Simulation summary

Within TPSS, W₂Ti₂C₃Si (P3̄m1, no. 164) is found to have a density of states within about 0.4 eV of the Fermi level of 0.396 states/eV per atom.
Within PBE0@PBE, the (100) surface of SnGeO₄ (Cmmm, no. 65) (d_slab = 9.8 Å) is found to have an ionization potential of 9.50 eV.
A neutral tin antisite on the silicon site (Sn_Si) (next to 2 Ge, 1 Si and 1 Sn) in SnSi₂Ge₃ (Cm, no. 8) (36-atom cell, chemical potentials of the pure elements) was studied in DFT (PBE), where its formation energy equals 0.24 eV.
The (001) surface of Nb₃N₅ (Cmcm, no. 63) (d_slab = 15.5 Å) was studied in DFT (PBE), where its ionization potential equals 4.72 eV.
Within DFT (LDA), tellurium on the bromine site (Te_Br) in InBr (Cmcm, no. 63) (1 out of 12) is found to have a calculated widest gap near the Fermi level of 0.733 eV and a calculated gap between filled and empty levels of 0.000 eV. In experiments on InBr (Cmcm), the band gap is 2.13 eV (an indirect exciton gap, at 2 K, by wavelength-modulated absorption, on a single crystal).
The (110) surface of YbH₂ (Pnma, no. 62) (d_slab = 4.4 Å) was studied in DFT (PBEsol) (remark: 4f levels left out), where its ionization potential equals 4.37 eV.
Within DFT (r2SCAN), the (111) surface of face-centered cubic Au (d_slab = 14.4 Å) (remark: doubtful: it includes the strain energy of another functional's geometry) is found to have a surface energy of 0.91 J/m². In experiments on Au (Fm-3m), the mean surface energy is 1.41 J/m² (near melting point).
PbCdTe2 (R-3m) was studied in optB86b-vdW (remark: doubtful: it includes the strain energy of another functional's geometry), where its formation energy equals -0.32 eV per atom.
Within DFT (PBE), the (001) surface of rock-salt VC (d_slab = 12.5 Å) is found to have a density of states within about 0.2 eV of the Fermi level of 0.550 states/eV per atom.
Within WC, a nanosheet of 3R-MoSSe (4 layers thick) (remark: doubtful) is found to have a work function of 3.73 eV.
SnGeSeTe (Pmc21) was studied in GLLB-SC, where its calculated band gap equals 0.80 eV.
The (110) surface of R-Nb₂O₅ (d_slab = 11.0 Å) was studied in DFT (PBEsol), where its ionization potential equals 6.73 eV. Experiment gives Nb2O5 (phase not stated) an ionisation energy of 7.79 eV.
In₃AsP₂ (Cmc2₁, no. 36) was studied in GFN1-xTB (tight binding), where its transverse speed of sound in a polycrystal equals 2.069 km/s and its elastic Debye temperature equals 230.7 K.
Cd₄ZnS₃Se₂ (Imm2, no. 44) was studied in GLLB-SC, where its mean electron effective mass equals 0.14 electron masses.
PtPdSe₃S (P2₁, no. 4) was studied in rev-vdW-DF2, where its mean distance from S to its 3 nearest neighbours equals 2.339 Å.
A (11-20) film of Cs2O (about 8 Å thick, with K for the outermost Cs) was studied in DFT (r2SCAN), where its electron affinity equals 1.10 eV.
Within WC, Li₂MnFeAs₂O₈ (Pmc2₁, no. 26) (remark: not the ground state; doubtful: it includes the strain energy of another functional's geometry) is found to have a formation energy of -1.44 eV per atom.
Within vdW-DF, the (010) surface of HfZr₄N₅ (Immm, no. 71) (d_slab = 4.5 Å) (remark: doubtful) is found to have a density of states within about 0.2 eV of the Fermi level of 0.451 states/eV per atom.
Within SevenNet-0 (machine-learned potential), LaInO₃ (R3̄c, no. 167) is found to have a formation energy of -2.51 eV per atom.
Within DFT (PBE), P substituting for Se (next to 3 Sb) in a sheet of InSbSe3 (4.76% P) is found to have a height between the outermost atoms of 6.708 Å, a mean distance from the doped site to its 3 nearest neighbours of 2.638 Å and a change in area per atom of -1.370 %.
Copper on the lead site (Cu_Pb) (site 2 of 2) in Pb₃ZrTi₂O₉ (Pmm2, no. 25) (1 out of 6) was studied in DFT (LDA) (remark: doubtful: the run may have ended in a false, metastable or unconverged electronic or spin state), where its calculated widest gap near the Fermi level equals 1.096 eV and its calculated gap between filled and empty levels equals 0.000 eV.
Rb₂K₂SeS₄ (Cmm2, no. 35) was studied in MACE-MPA-0 (machine-learned potential), where its volume equals 34.1 Å³ per atom.
Within DFT (PBE), bismuth on the zirconium site (Bi_Zr) in HfZrO₄ (Pban, no. 50) (1 out of 4) is found to have a net spin moment of the cell of 0.999 μB and a largest spin moment on one atom of 0.163 μB.
Within DFT (PBE), Se₇S (I4/mmm, no. 139) is found to have a density of states within about 0.4 eV of the Fermi level of 0.550 states/eV per atom.
Within DFT (r2SCAN), the (110) surface of ScGaAl2P4 (P4/mmm) (12.9 Å film) is found to have a work function of 4.63 eV.
The (112̄0) surface of CsICl₂ (R3̄m, no. 166) (d_slab = 9.0 Å) was studied in DFT (PBEsol), where its ionization potential equals 5.63 eV.
Mn₂CoZnF₈ (P2/m, no. 10) was studied in LDA+U, where its volume equals 11.4 Å³ per atom.
The (010) surface of CoCuGaAs (Pmn2₁, no. 31) (d_slab = 17.3 Å) was studied in DFT (r2SCAN), where its work function equals 4.55 eV.
The (101̄0) surface of MgZnSe₂ (P6₃mc, no. 186) (d_slab = 7.1 Å) was studied in SevenNet-l3i5 (machine-learned potential), where its surface energy equals 0.44 J/m².
Zn3As2P4 (P-43m) was studied in PET-MAD-S 1.6 (machine-learned potential), where its Poisson's ratio (Hill average) equals 0.364, its longitudinal speed of sound in a polycrystal equals 4.767 km/s, its transverse speed of sound in a polycrystal equals 2.204 km/s and its elastic Debye temperature equals 272.8 K.
The (101̄0) surface of CoAgSb₂ (P3̄m1, no. 164) (d_slab = 3.5 Å) was studied in DFT (LDA), where its mean distance to the nearest neighbour equals 2.531 Å, its distance between the film's outermost nuclei equals 2.021 Å and its shortest distance between two atoms equals 2.471 Å.
The (100) surface of InBAlAs3 (Imm2) (9.6 Å film) was studied in DFT (PBEsol), where its surface energy equals 0.59 J/m².